NdZnIn3 in I4mm, no. 107 by HSE06 -> net spin moment 0.64 μ_B/atom
Ca3CoO in Pm-3m, no. 221 by r2SCAN+rVV10 -> ΔHf -1.06 eV per atom
CuMo8 in I4/mmm, no. 139, ε_[110] = +1%, uniaxial by EAM (force field) -> energy difference ΔE with respect to the unstrained lattice 1.337 meV/atom, tension-positive uniaxial stress 2.796 GPa
rock-salt NbC in Fm-3m by PBEsol -> V/N 11.0 A^3/atom; vs observed: volume 11.16 Å³/atom (diffraction)
Fe6AlSnC2 in P4/mmm, P4/mmm order with 67% unlike pairs by PBEsol -> net spin moment 0.10 μ_B/atom
VMn3Se6 in R-3, +1.6% biaxial strain in the (0001) plane by OFR2 -> net spin moment 1.40 μ_B/atom
Sc3N in R-3c, -1.5% biaxial strain in the (10-10) plane by r2SCAN -> density of electronic states g(E) within roughly 0.2 eV on either side of the Fermi level 1.125 states/eV per atom, energy difference ΔE with respect to the unstrained lattice 5.016 meV/atom, ⟨σ∥⟩ (tension positive) -2.873 GPa
KGaBr6 in P1, -2% uniaxial strain along [001] by PBEsol (remark: doubtful) -> mh* (harmonic average over directions) 2.535 m_e
Ca2LaAsO6 in P21/c, no. 14 by r2SCAN -> V/N 13.0 A^3/atom
pyrite-type MgTe2 in Pa-3 by HSE06@PBE -> calculated minimum direct energy gap 1.715 eV
RhPt2Cu4Ni in I4/mmm, no. 139, (001) biaxial strain, ε = -1% by HISS+SOC -> V/N 12.8 A^3/atom
In2B2Al3Sb7 in R3m by PET-OMat-S+D3(BJ) (machine-learned potential) -> frequency of the lowest Γ-point optical mode (negative values denote imaginary frequencies) 22.48 cm⁻¹